CuZn2GaPoTe3 (Pmn2_1); r²SCAN; mean atomic volume: 28.7 Å³/atom
Fe4Co3Rh (R-3m); r²SCAN; mean atomic volume: 12.0 Å³/atom
K2HgSnSe4 (I-42m); GGA-PBE; mean atomic volume: 30.4 Å³/atom; vs experimental value: volume 28.27 Å³/atom (diffraction)
Cs2LiMnO4 (Cmc2_1); r²SCAN+U; mean atomic volume: 18.5 Å³/atom
VRuP (P-62m); r²SCAN; mean atomic volume: 13.2 Å³/atom
ordered ZrGa0.5Al1.5 (P6_3/mmc); r²SCAN; mean atomic volume: 17.4 Å³/atom
nepheline (NaAlSiO4); r²SCAN; mean atomic volume: 12.6 Å³/atom; vs experimental value: volume 13.09 Å³/atom (diffraction)
Cs2SiTe3 (C2/m); GGA-PBE; mean atomic volume: 50.1 Å³/atom
Sr2HfTiO6 (P2_1/c); r²SCAN; mean atomic volume: 12.8 Å³/atom
Pt2MnAl (I4/mmm); r²SCAN; mean atomic volume: 14.5 Å³/atom
Zr3O4S2 (I4/mmm); r²SCAN; mean atomic volume: 12.8 Å³/atom
Cs5Co2O7 (Fmm2); r²SCAN+U; mean atomic volume: 24.6 Å³/atom
GdBiSc2O6 (Pmn21); r²SCAN; mean atomic volume: 12.8 Å³/atom
PbMnSi2O6 (C2/c); r²SCAN+U; mean atomic volume: 12.4 Å³/atom
MnPtAu2 (I4/mmm); GGA-PBE; mean atomic volume: 16.5 Å³/atom
BaBeSi2Te6 (P1); HSEsol; mean atomic volume: 31.8 Å³/atom
PBrCl2 (Pnma); PBE+D3; mean atomic volume: 29.9 Å³/atom
NaMnVO4 (Cmcm); GGA-PBE; mean atomic volume: 12.7 Å³/atom; vs experimental value: NaMnVO4 (Pnma): volume 12.49 Å³/atom (293 K, diffraction)
Tl4Ge2Te5 (P-1); r²SCAN+rVV10; mean atomic volume: 34.7 Å³/atom
TiPtAs (Pnma); r²SCAN; mean atomic volume: 15.8 Å³/atom
ytterbium oxide (P-3m1); r²SCAN+D4; mean atomic volume: 12.7 Å³/atom; vs experimental value: Yb2O3 (Ia-3): volume 14.18 Å³/atom (diffraction)
H3Si2BO4 (I4_1); GGA-PBE; mean atomic volume: 28.3 Å³/atom
SmRu2 (R-3m); GGA-PBE; mean atomic volume: 18.4 Å³/atom; vs experimental value: SmRu2 (Fd-3m): volume 18.15 Å³/atom (diffraction)
Cs3PdAuO4 (P1); r²SCAN+rVV10; mean atomic volume: 23.9 Å³/atom
Th2UPdPt6 (I4/mmm); r²SCAN+rVV10; mean atomic volume: 19.5 Å³/atom
Nd2ZnAl (Fm-3m); r²SCAN; mean atomic volume: 25.6 Å³/atom
CsCoCl4 (P21/c); r²SCAN+U+rVV10; mean atomic volume: 27.2 Å³/atom
rubidium hydroxide (Pbcm); r²SCAN; mean atomic volume: 16.6 Å³/atom
ordered Hf0.5Ti0.5O2 (I-4m2); r²SCAN; mean atomic volume: 12.7 Å³/atom
Li2WSe4 (I-42m); r²SCAN; mean atomic volume: 29.0 Å³/atom
Ba2CeMoO6 (I4/m); r²SCAN+U; mean atomic volume: 15.4 Å³/atom
Li2MnSnSe4 (Pmn2_1); r²SCAN+rVV10; mean atomic volume: 25.1 Å³/atom